crystal	symmetry	system	method	remark	top zone-centre optical mode [cm-1]	observed
rhombohedral Sb	R-3m, No. 166	ε_biax = +1% in the (0001) plane	LDA	without LO-TO splitting	143	unstrained Sb (R-3m): highest zone-centre phonon 150.8 cm⁻¹ (single crystal, 290 K, femtosecond pump-probe reflectivity)
In6AlSb2As5	Cm, No. 8	-	PET-OMat-S (machine-learned potential)	without LO-TO splitting	307	-
WMo	Cmme	at 6 GPa	EAM (force field)	without LO-TO splitting	280	-
WS2	P63/mmc, No. 194	+2% [11-20] uniaxial strain, lateral dimensions fixed	PBE+D3(BJ)	without LO-TO splitting	433	unstrained WS2 (P63/mmc): highest zone-centre phonon 438.3 cm⁻¹ (powder, 300 K, infrared reflectance)
HfWSi4	P2/c, No. 13	-	MACE-MPA-0 (machine-learned potential)	without LO-TO splitting	357	-
CaMg2Sb2	P-3m1	-	r²SCAN	without LO-TO splitting	252	-
ZnGeN2	P3m1	-	PBE	without LO-TO splitting	742	ZnGeN2 (Pna21): highest zone-centre phonon 785.9 cm⁻¹ (single crystal, polarized micro-Raman)
NiO	P42/mmc, No. 131	under uniaxial strain of +1% in the [100] direction	rigid-ion Morse (force field)	without LO-TO splitting	778	unstrained NiO (R-3m): highest zone-centre phonon 398.6 cm⁻¹ (295 K, infrared reflectivity)
NbWS4	P-6m2, No. 187	-	r2SCAN+rVV10	without LO-TO splitting	421	-
2H-AlP	-	ε_biax = -3.6% in the (11-20) plane	WC	without LO-TO splitting	459	-
Y3Sc2N5	R-3m, No. 166	-	PBEsol	without LO-TO splitting	588	-
ordered Mg0.5Hg0.5I2	P-4m2, No. 115	-	optB88-vdW	without LO-TO splitting	309	-